Hg3ZrSe2Br6 (P21/c): theory against experiment

### Volume
| source | value | notes |
|---|---|---|
| measured | 29.88 Å³/atom | diffraction |
| HSE06 hybrid DFT | 32.24 Å³/atom | calculated |
| PET-MAD-S 1.6 (machine-learned potential) | 30.97 Å³/atom | calculated |
| r2SCAN+rVV10 | 29.71 Å³/atom | calculated |
| MACE-MPA-0 (machine-learned potential) | 33.08 Å³/atom | calculated |
| r2SCAN meta-GGA | 31.14 Å³/atom | calculated |
| DFT (PBEsol) | 29.74 Å³/atom | calculated |